Formula, Space group, System, Functional, Remark, Result, lab value
Ca-Ir-Ni compound Ca2Ir2Ni, No. 71, -, DFT-LDA, -, density of states within about 0.2 eV of the Fermi level 0.565 states/eV per atom; shear modulus (Hill average) 49.37 GPa; Young's modulus (Hill average) 130.4 GPa; Poisson's ratio (Hill average) 0.320; longitudinal speed of sound in a polycrystal 4.473 km/s; transverse speed of sound in a polycrystal 2.300 km/s, -
W2S5O, C2/m, -, r²SCAN, -, volume 27.0 Å³/atom, -
NiRb2Cl5, I4mm, "potassium on the rubidium site, sublattice concentration 1/8", r2SCANh, -, calculated widest gap near the Fermi level 1.401 eV; calculated gap between filled and empty levels 1.401 eV; net spin moment of the cell 4 μB; largest spin moment on one atom 0.968 μB, -
S2Se6TaW3, No. 6, "neutral point defect W_Se (site 5 of 6), 24-atom supercell, referenced to the pure elements", rVV10, -, defect formation energy 5.15 eV, -
Ti2TaNbC3, R3m, "neutral Nb interstitial, 28-atom cell", mBEEF, "doubtful: the cell, or its vacuum, may be too small for this result", density of states within about 0.4 eV of the Fermi level 0.383 states/eV per atom, -
Cl2SiSr3, No. 12, "point defect S_Cl, 1/10 substitution", r²SCAN, -, substitution energy -0.27 eV, -
brownmillerite Al2Ca2O5, -, "point defect Pd_Ca, 12.5% Pd substitution", HSE, -, lattice constant a 14.30 Å; lattice constant b 5.410 Å; lattice constant c 5.239 Å; mean distance from the doped site to its 7 nearest neighbours 2.393 Å; change in volume per atom -0.223 %, -
NaCrSe2 (sodium chromium selenide), No. 164, "point defect Co_Cr, 1/9 substitution", r²SCAN, -, lattice constant a 3.735 Å; lattice constant c 6.822 Å; mean distance from the doped site to its 6 nearest neighbours 2.466 Å; change in volume per atom -0.996 %, -
Cd7S2Te5, R3m, "neutral Te vacancy (site 4 of 5), 42-atom cell", HSE, -, calculated widest gap near the Fermi level 0.921 eV; calculated gap between filled and empty levels 0.921 eV, -
Ba3Ga4Si2 (barium gallium silicide), No. 12, "(110) face, slab thickness = 4.0 Å", HSE, doubtful: it includes the strain energy of another functional's geometry, surface energy 0.75 J/m2, -
Pb2SnSe2Te, P-3m1, "Cl substituting for Te, 1 in 4", PET-OMAD-S (machine-learned potential), -, substitution energy -0.75 eV, -
Cu3Au-type MnNi3, -, -, r2SCAN+rVV10, -, density of states within about 0.4 eV of the Fermi level 0.647 states/eV per atom; spin polarisation near the Fermi level -25.21 %; largest spin moment on one atom 3.617 μB, "ordered moment = 3.5 μB (for Mn, neutron diffraction)"